First-principles data

| crystal | symmetry | case | functional | remark | result | experimental value |
|---|---|---|---|---|---|---|
| ScNbO4 | P-4m2 | - | DFT (PBE) | doubtful | CBM effective mass 0.64 m_0 | - |
| AgCu3Ni2Sn2 | Pmm2 | +1.5% uniaxial strain along [100] | LAK | - | DOS within ~0.2 eV of E<sub>F</sub> 0.411 states/eV per atom | - |
| Sr<sub>3</sub>SiS | P3m1 | 2 GPa | DFT (PBE) | - | cell volume per atom 32 Å³ per atom | - |
| defect chalcopyrite CdGa2Te4 | I-4 | - | GLLB-SC | - | calculated band gap 1.8 eV | - |
| Li<sub>3</sub>Sn<sub>2</sub>Bi<sub>2</sub> | C2/m | - | PBEsol+SOC | - | DOS within ~0.2 eV of E<sub>F</sub> 0.394 states/eV per atom | - |
| CdV<sub>2</sub>O<sub>6</sub> | Fm-3m | 20 GPa | r2SCAN+rVV10 | - | calculated band gap 0.3 eV | - |
| B1 TaC | - | - | r2SCAN+rVV10 | - | cell volume per atom 11 Å³ per atom | volume 11.04 Å³/atom (diffraction) |
| LiTaO<sub>3</sub> | Pnma | - | SevenNet-0 (machine-learned potential) | - | cell volume per atom 11 Å³ per atom | LiTaO3 (R3c): volume 10.56 Å³/atom (diffraction) |
| TiAl5 | P-3m1 | - | DFT (PBEsol) | - | compression modulus 90 GPa | - |
| demicheleite-(Br) (BiSBr) | - | +3.6% uniaxial deformation along [010] | PBE+D3(BJ) | - | cell volume per atom 27 Å³ per atom | unstrained BiSBr (Pnma): volume 26.00 Å³/atom (diffraction) |
| RuPtNi<sub>6</sub> | Pmm2 | - | PET-OMat-S (machine-learned potential) | - | softest optical mode frequency at q = 0 (negative if unstable) 110.5 cm⁻¹ | - |
| TiCo<sub>2</sub>Be | Fm-3m | - | DFT-LDA | doubtful | DOS within ~0.2 eV of E<sub>F</sub> 0.176 states/eV per atom | - |